First-principles data

r2SCAN meta-GGA run on PtPdSi2 [Pmn21], (010) surface, 11.1 Å film finished: work function = 4.90 eV
DFT (PBEsol) run on rhombohedral perovskite potassium niobate finished: calculated widest gap near the Fermi level = 1.871 eV, calculated gap between filled and empty levels = 1.871 eV
HSEsol run on Ag1 O2 Sc1 [P6_3/mmc], neutral antisite silver on the scandium sublattice (Ag(Sc)), 32-atom cell finished: calculated widest gap near the Fermi level = 2.128 eV, calculated gap between filled and empty levels = 0.000 eV [measured: undoped Ag1 O2 Sc1 (R-3m): optical gap 3.8 eV (powder, diffuse reflectance)]
MACE-MPA-0 (machine-learned potential) run on C3 Hf2 Mo2 [R3m], iron-on-molybdenum substitution (Fe(Mo)) (3-fold site), 1 in 8 finished: substitution energy = 0.89 eV
DFT (PBEsol) run on Co1 Ni1 Si4 [P4/nmm], (100) facet, 5.6 Å film finished: work function = 4.93 eV
r2SCAN meta-GGA run on YAlPAs [Pmm2], Si substituting for Al, 25% Si finished: lattice constant a = 4.056 Å, lattice constant b = 4.120 Å, lattice constant c = 6.303 Å, mean distance from the doped site to its 4 nearest neighbours = 2.375 Å, change in volume per atom = -1.527 %
DFT (PBE) run on MoN (molybdenum mononitride) [P6_3/mmc], (11-20) facet, 5.7 Å film finished: mean distance to the nearest neighbour = 2.081 Å, distance between the film's outermost nuclei = 4.119 Å, shortest distance between two atoms = 2.069 Å
DFT (PBE) run on ordered Sn0.5Si0.5O2 [Cmmm], neutral oxygen vacancy defect (v(O)) (4-fold site), 24-atom cell finished: calculated widest gap near the Fermi level = 2.188 eV, calculated gap between filled and empty levels = 2.188 eV
rVV10 run on Hf1 S8 Sn3 [P-3m1], sheet, 1 layer finished: ionization potential = 6.94 eV
DFT (PBE) run on Hg1 S3 Se3 Zn5 [P3m1], phosphorus-on-sulfur substitution (P(S)) (next to 3 Hg and 1 Zn), 1 in 9 finished: substitution energy = 1.40 eV
DFT-LDA run on PdAu [R-3m] (remark: doubtful) finished: density of states within about 0.4 eV of the Fermi level = 0.640 states/eV per atom
rev-vdW-DF2 run on ordered W0.75Mo0.25Te2 [Pmm2], neutral antisite molybdenum on the tungsten sublattice (Mo(W)) (site 2 of 3), 24-atom cell finished: mean outward shift of the defect site's first shell of neighbours = -0.004 Å, largest shift of a host atom = 0.006 Å
DFT (PBEsol) run on Co2 Ir1 Pt1 [I-4m2], (100) facet, 5.5 Å film finished: mean distance to the nearest neighbour = 2.531 Å, distance between the film's outermost nuclei = 3.642 Å, shortest distance between two atoms = 2.470 Å
DFT (PBEsol) run on Ta3Ni2Si [Fd-3m], neutral Ta vacancy, 24-atom cell, from the pure elements finished: formation energy = 2.68 eV
r²SCAN+D4 run on Cd1 H4 Mg1 O4 [C2/m], sheet, 2 layers finished: ionization potential = 4.28 eV
HSE06+D3(BJ) run on rock-salt strontium telluride, (110) facet, 4.8 Å film finished: calculated band gap = 2.96 eV [measured: bulk SrTe (Fm-3m): smallest direct gap 3.6 eV (optical spectroscopy)]
rev-vdW-DF2 run on C [Fmmm], sheet, 2 layers finished: cleavage energy = 0.41 J/m²
DFT-LDA run on NaYAgIn [P4mm], (110) surface, 7.7 Å film finished: density of states within about 0.2 eV of the Fermi level = 0.757 states/eV per atom
r2SCAN meta-GGA run on Al3 As3 Ga1 P1 [Pm] finished: mean distance from As to its 4 nearest neighbours = 2.451 Å
PET-OMat-S (machine-learned potential) run on Nb1 S3 Se1 Sn1 [P3m1], neutral sulfur vacancy defect (v(S)) (site 1 of 3), 24-atom cell, from the pure elements (remark: doubtful: it includes the strain energy of another functional's geometry) finished: formation energy = 1.27 eV
AM05 run on Ni2Cu5 [C2/m], (100) surface, 7.9 Å film (remark: doubtful: it includes the strain energy of another functional's geometry) finished: surface energy = 2.55 J/m²
PBE+D3(BJ) run on Ta2Se3S2 [C2/m] finished: volume = 21.7 Å³ per atom
DFT (PBE) run on Cd1 Mg3 S3 Se3 Zn2 [Cm] finished: density = 3.697 g/cm³, mean distance to the nearest neighbour = 2.465 Å, lattice constant a = 7.085 Å, lattice constant b = 12.29 Å, lattice constant c = 7.100 Å, β of the conventional cell = 109.3 °
DFT (PBEsol) run on rutile-type ruthenium(IV) oxide, (100) facet, 11.2 Å film finished: work function = 5.69 eV [measured: RuO2 (tetragonal, P42/mnm): work function 5.2 eV]